Computed values

SnCu3In2Sb3 (Cm) by DFT (r2SCAN) => average volume per atom 22.4 Å³/atom
K2PbCl4 (C2/m), +1.6% biaxial strain in the (001) plane by DFT-PBEsol => average volume per atom 31.1 Å³/atom
Sn3Pt2 (P21/m) by DFT (r2SCAN) => average volume per atom 22.9 Å³/atom; vs experiment: Sn3Pt2 (P63/mmc): volume = 21.08 Å³/atom (diffraction)
RhMg3O6 (R-3) by PET-OMat-S (machine-learned potential) => average volume per atom 11.1 Å³/atom
MgPbSe2 (P4/mmm) by SCAN => average volume per atom 25.4 Å³/atom
Ni4Mn2NbTa (P4/mmm), uniaxial strain ε = +1% along [001] by DFT (r2SCAN) => average volume per atom 12.8 Å³/atom
Be7CdS5Se3 (P3m1) by WC => average volume per atom 16.4 Å³/atom
PtPdB (P2/m) by DFT (r2SCAN) => average volume per atom 12.9 Å³/atom